{"formula": "MoSeTe", "sg": "Pmn21", "case": "sheet, 1 layer", "xc": "PBE+D3(BJ)", "formation energy per atom [eV/atom]": -0.27}
{"formula": "RuNiAl2", "sg": "P4/mmm, tetragonal", "xc": "vdW-DF-cx", "remark": "doubtful: it includes the strain energy of another functional's geometry", "formation energy per atom [eV/atom]": -0.67}
{"formula": "In2CTe", "sg": "R3m, rhombohedral", "xc": "DFT-PBEsol", "formation energy per atom [eV/atom]": 0.50}
{"formula": "hafnon (hafnium silicate)", "xc": "DFT-PBEsol", "remark": "doubtful: it includes the strain energy of another functional's geometry", "formation energy per atom [eV/atom]": -3.31, "expt.": "formation enthalpy -2050 kJ/mol, or -3.542 eV/atom (powder, 298 K, drop solution calorimetry)"}
{"formula": "cubic sodium bismuthide", "xc": "AM05", "remark": "doubtful: it includes the strain energy of another functional's geometry", "formation energy per atom [eV/atom]": -0.34, "expt.": "Na3Bi (P63/mmc): formation enthalpy -180 kJ/mol (powder, experimental enthalpy quoted from thermochemical tables)"}
{"formula": "ordered Hf0.5Ti0.5O2", "sg": "P2_1, monoclinic", "xc": "SevenNet-l3i5+D3(BJ) (machine-learned potential)", "formation energy per atom [eV/atom]": -3.29, "expt.": "Hf0.5Ti0.5O2 (orthorhombic alpha-PbO2 type, disordered, Pbcn): formation enthalpy -3.513 eV/atom (powder, 298 K, oxide-melt solution calorimetry with tabulated oxide enthalpies)"}
{"formula": "TiNb2CN2", "sg": "Imm2, orthorhombic", "xc": "optB88-vdW", "remark": "doubtful: it includes the strain energy of another functional's geometry", "formation energy per atom [eV/atom]": -1.23}
{"formula": "α-PbO", "sg": "P4/nmm", "case": "sheet, 1 layer", "xc": "DFT-PBEsol", "remark": "doubtful: it includes the strain energy of another functional's geometry", "formation energy per atom [eV/atom]": -1.10}
{"formula": "ordered CuIn0.5Ga0.5O2", "sg": "P-3m1, trigonal", "xc": "DFT-PBE", "formation energy per atom [eV/atom]": -1.19}
{"formula": "InAlO3", "sg": "R3c, rhombohedral", "xc": "PBEsol+D3", "remark": "doubtful: it includes the strain energy of another functional's geometry", "formation energy per atom [eV/atom]": -2.43}
{"formula": "FePdSi2", "sg": "P2_1, monoclinic", "xc": "PET-OMat-S (machine-learned potential)", "formation energy per atom [eV/atom]": -0.42}
{"formula": "Ba2MgInSiGe", "sg": "Cm, monoclinic", "xc": "PET-MAD-S 1.6 (machine-learned potential)", "formation energy per atom [eV/atom]": -0.53}
{"formula": "Hf3SnSe8", "sg": "P-3m1, trigonal", "case": "nanosheet, 1L", "xc": "PBE+D3(BJ)", "formation energy per atom [eV/atom]": -0.95}
{"formula": "TaWMoAs2P", "sg": "Cm, monoclinic", "xc": "SevenNet-l3i5 (machine-learned potential)", "formation energy per atom [eV/atom]": -0.37}
{"formula": "ordered GaP0.5Sb0.5", "sg": "R3m, rhombohedral", "xc": "PET-OMAD-S (machine-learned potential)", "formation energy per atom [eV/atom]": -0.19}
{"formula": "NiRu2Al3", "sg": "P-3m1, trigonal", "xc": "DFT (r2SCAN)", "remark": "doubtful: it includes the strain energy of another functional's geometry", "formation energy per atom [eV/atom]": -0.76}
{"formula": "ordered BaZr0.5Ti0.5O3", "sg": "Fm-3m, cubic", "xc": "DFT-PBE", "formation energy per atom [eV/atom]": -3.18}
{"formula": "PtIn2", "sg": "Fm-3m, cubic", "xc": "DFT-PBEsol", "formation energy per atom [eV/atom]": -0.48}
{"formula": "Ga5N2PAs2", "sg": "Cm, monoclinic", "xc": "PET-OMat-S (machine-learned potential)", "formation energy per atom [eV/atom]": -0.23}
{"formula": "MnCoP", "sg": "Pnma", "xc": "DFT-PBEsol", "formation energy per atom [eV/atom]": -0.72}
{"formula": "B6P5N", "sg": "P31m, trigonal", "xc": "MACE-MPA-0 (machine-learned potential)", "formation energy per atom [eV/atom]": -0.33}
{"formula": "Cd2P3I", "sg": "C2/c", "xc": "MACE-MPA-0+D3(BJ) (machine-learned potential)", "formation energy per atom [eV/atom]": -0.31}
{"formula": "ordered Si0.5Ge0.1Sn0.4", "sg": "R3m, rhombohedral", "xc": "DFT-PBEsol", "formation energy per atom [eV/atom]": 0.12}
{"formula": "HfTi2N3", "sg": "C2/c, monoclinic", "xc": "PET-OMat-S (machine-learned potential)", "formation energy per atom [eV/atom]": -1.78}
{"formula": "LuNiP", "sg": "F-43m, cubic", "xc": "DFT-PBE", "formation energy per atom [eV/atom]": -0.95}
{"formula": "WOSe", "sg": "P-6m2", "xc": "rev-vdW-DF2", "formation energy per atom [eV/atom]": -1.09}
{"formula": "BiSbSeS2", "sg": "R3m, rhombohedral", "xc": "PBE+D3(BJ)", "formation energy per atom [eV/atom]": -0.40}
{"formula": "ordered Cd0.6Zn0.4S0.6Se0.4", "sg": "R3m, rhombohedral", "xc": "DFT (LDA)", "remark": "doubtful: it includes the strain energy of another functional's geometry", "formation energy per atom [eV/atom]": -0.65}
{"formula": "Ga6Se3Te2S", "case": "nanosheet", "xc": "MACE-MPA-0+D3(BJ) (machine-learned potential)", "formation energy per atom [eV/atom]": -0.45}
{"formula": "ordered InSb0.75As0.25", "sg": "P-43m, cubic", "xc": "DFT-PBE", "formation energy per atom [eV/atom]": -0.14}
{"formula": "MnP-type NiSi", "sg": "Pnma", "xc": "DFT (LDA)", "formation energy per atom [eV/atom]": -0.61, "expt.": "formation enthalpy -20.5 kcal/mol (298 K, listed as formation energy)"}
{"formula": "WPdSi", "sg": "P-62m, hexagonal", "xc": "DFT-PBEsol", "formation energy per atom [eV/atom]": -0.23}